| formula | space group | case | experiment | method | remark | result |
|---|---|---|---|---|---|---|
| Ru₃V | Imm2 | - | - | r2SCAN meta-GGA | - | mean density of states in a window of roughly ±0.2 eV centred on EF 0.760 states/eV per atom; average Fermi velocity 4.190 10⁵ m/s |
| ordered Fe₂Si₁.₅Ge₁.₅ | C222 | +1.5% uniaxial strain along [001], other dimensions held | - | CHGNet 0.3.0+D3(BJ) (machine-learned potential) | - | strain energy 2.004 meV/atom; σ (uniaxial, tension positive) 3.380 GPa |
| Ru₇NiV₂Si₆ | Fmm2 | - | - | OFR2 | - | mean density of states in a window of roughly ±0.4 eV centred on EF 0.550 states/eV per atom |
| CoCr₂Ge | F-43m | - | - | DFT-LDA | doubtful | mean density of states in a window of roughly ±0.2 eV centred on EF 1.023 states/eV per atom; average Fermi velocity 1.536 10⁵ m/s; near-EF spin polarization 76.27 %; largest single-site spin moment (m_max) 1.144 μ_B |
| tI16-B₂CO | - | - | - | SevenNet-0 (machine-learned potential) | - | volume 6.4 Å3/atom |
| InPt₂Y₂ | P4/mbm | +1.5% biaxial strain in the (001) plane | - | DFT (PBEsol) | doubtful | mean density of states in a window of roughly ±0.2 eV centred on EF 0.488 states/eV per atom; strain energy 4.448 meV/atom |
| IrKS₂ | R-3m | - | - | DFT-LDA | - | electron effective mass m* 0.37 m_0 |
| Ga₃NbTa₄ | I4/mmm | - | - | SG4 | - | volume 16.5 Å3/atom |
| In₉Cu₃SrBa₂ | Fmm2 | - | - | DFT (PBEsol) | - | mean density of states in a window of roughly ±0.4 eV centred on EF 0.425 states/eV per atom |
| LaN₂ | Fm-3m | - | - | PET-OMat-S (machine-learned potential) | without LO-TO splitting | maximum zone-center phonon frequency (no LO-TO splitting) 275 cm-1 |
| Ag₃P₁₁ | Cm | - | - | vdW-DF3-opt1 | - | directionally averaged hole effective mass (harmonic mean) 0.372 m_0 |
| SnRu₄Nb₃ | R-3m | - | - | vdW-DF3-opt2 | - | volume 15.9 Å3/atom |
| CeOF | P6₃/mmc | - | - | PBEsol+SOC | - | theoretical Eg 0.00 eV |
| Sn₄Ir₄MgLi | Pmm2 | - | - | BLYP | - | mean density of states in a window of roughly ±0.2 eV centred on EF 0.428 states/eV per atom |
| CdSe | P4₂/mnm | +4.5% biaxial strain in the (100) plane | unstrained CdSe (P63mc): volume = 28.05 Å³/atom (diffraction) | Stillinger-Weber (force field) | - | volume 31.4 Å3/atom |
| AlTi₂C MAX phase | - | -2% uniaxial strain along [0001] | - | MS-PBEl | - | mean density of states in a window of roughly ±0.2 eV centred on EF 0.323 states/eV per atom |